First-principles data

Ga2Al2AsBi3 (space group P3m1) | DFT (PBEsol) | volume 29.5 A^3/atom
orthorhombic ScInS₃ (space group Cmc2₁, orthorhombic) | r2SCAN+D3(BJ) | volume 23.2 A^3/atom
tetragonal ZrTiPd (space group P4/nmm, tetragonal), ε_biax = +1.6% in the (001) plane | optPBE-vdW | volume 18.4 A^3/atom
fluorite-type AuIn₂, ε_biax = -0.5% in the (110) plane | DFT-LDA | volume 22.8 A^3/atom [experiment: unstrained AuIn2 (Fm-3m): volume 22.91 Å³/atom (diffraction)]
Ti2WRh3 (space group P4/mmm) | vdW-DF3-opt1 | volume 14.5 A^3/atom
trigonal CaH₂CdO₂Cl₂ (space group P3m1, trigonal) | r2SCAN+D4 | volume 15.2 A^3/atom
orthorhombic Nb₃B₄ (space group Immm, orthorhombic) | DFT (PBEsol) | volume 10.3 A^3/atom [experiment: volume 10.97 Å³/atom (diffraction)]
BaSr4 (space group R-3m) | DFT-LDA | volume 49.0 A^3/atom
Sc2ZrPdPt2 (space group C2/c), +2% biaxial strain in the (001) plane | hybrid DFT (HSE06) | volume 19.2 A^3/atom
tetragonal Ru₂Ga₃ (space group I4/mmm, tetragonal), +0.75% strain applied along the [100] axis | HISS | volume 13.5 A^3/atom
orthorhombic TiGe (space group Immm, orthorhombic) | PET-MAD-S 1.6 (machine-learned potential) | volume 16.7 A^3/atom
rhombohedral MgZrP₂ (space group R3̄m, rhombohedral) | DFT (PBEsol) | volume 18.5 A^3/atom